First-principles data

formula, space group, system, measured, method, theoretical VBM–CBM gap [eV]
monoclinic distrontium stannate, No. 14, -, "Sr2SnO4 (Cmce): optical gap 4.6 eV (roughly, at an unstated temperature, by optical absorption)", DFT-PBEsol, 2.38
rhombohedral AlInS₃, No. 161, -1% biaxial strain in the (0001) plane, -, WC, 1.64
tetragonal Mo₄Ta₃, No. 139, on the lattice of Ta3V4, -, hybrid DFT (HSE06), 0.00
C8H16N2O8S2, P-1, at 4.5 GPa, -, HSE06+D3, 4.38
trigonal SiP₂O₆F₂, No. 147, -, -, HSE06+D3, 8.56
trigonal Hg₂MgSTe₂, No. 156, -, -, hybrid DFT (HSE06), 0.67
hexagonal NaKRbSb, No. 186, -, -, LC-ωPBE, 4.79
epsilon-Bi2O3, Pccn, "-3.6% biaxial strain in the (001) plane, other dimensions held", "unstrained Bi2O3 (α, monoclinic, P21/c): band gap 2.8 eV", hybrid DFT (HSE06), 2.95
IrCoCu2Al6, P3m1, +2.25% shear strain between [0001] and [1-100], -, DFT (r2SCAN), 0.00
β-mercury(II) sulfide, No. 216, -, "HgS (F-43m): optical gap 0.54 eV (film, absorption edge from transmission and reflection)", hybrid DFT (HSE06), 0.41
Ba2Ca2LiZn, Amm2, -, -, DFT-PBEsol, 0.00
cubic Zn₇Ru, No. 225, +2% uniaxial strain along [001], -, DFT-PBEsol, 0.00
GaAs, Cmcm, -, "GaAs (sphalerite, F-43m): band gap 1.42 eV (298 K)", DFT (r2SCAN), 0.00
LaTa2Ge2, I4/mmm, +0.75% biaxial strain in the (100) plane, -, DFT-PBEsol, 0.00
Bi3SbV4O16, P2, +0.8% biaxial strain in the (100) plane, -, revM06, 4.87
orthorhombic Al₆Co₅, No. 71, +1.6% uniaxial strain along [100], -, hybrid DFT (HSE06), 0.00